At the revTPSS level, CdCoO₂ (No. 123) (remark: not the ground state) shows an electronic density of states near the Fermi level (within about 0.2 eV) of 0.557 states/eV per atom, an average electron speed at the Fermi level of 1.495 10⁵ m/s, a spin polarization ratio near the Fermi energy of -95.21 % and a largest single-site spin moment (m_max) of 2.618 Bohr magnetons.

According to SevenNet-l3i5 (machine-learned potential), AlSiGeNbO₈ (No. 119) (remark: without LO-TO splitting) has a highest-frequency Γ mode without LO–TO splitting of 960 cm⁻¹.

According to GGA-PBE, Bi₂FeAlO₆ (No. 123) (remark: doubtful) has a magnetization M of 0.24 μB per atom.

According to GGA-PBEsol, AuSbSe2 (P3m1) has a calculated band-gap energy of 0.00 eV.

At the CHGNet 0.3.0+D3(BJ) (machine-learned potential) level, cubic GaSb (-3% equibiaxial strain in (111)) shows an elastic strain energy of 2.791 meV/atom and an average of the two in-plane principal stresses (tension taken as positive) of -0.644 GPa.

At the GGA-PBEsol level, cubic CdS (No. 216) shows a mean atomic volume of 24.9 Å3/atom. In the lab, it shows a volume of 24.81 Å³/atom (diffraction).

At the GGA-PBE level, ZrSiC₂ (No. 156) shows a crystallographic density Dx of 4.416 g/cm3, a ⟨dNN⟩ of 1.978 Å, a unit cell dimension a of 3.331 Å, a cell parameter along the c axis of 16.82 Å and a ⟨d⟩ from the Zr site to its 4 NNs of 2.157 Å.

According to GGA-PBEsol, Fe₉Co₅Ni₂ (No. 123) ([100] axis strained uniaxially by -3.6%) has a calculated band-gap energy of 0.00 eV.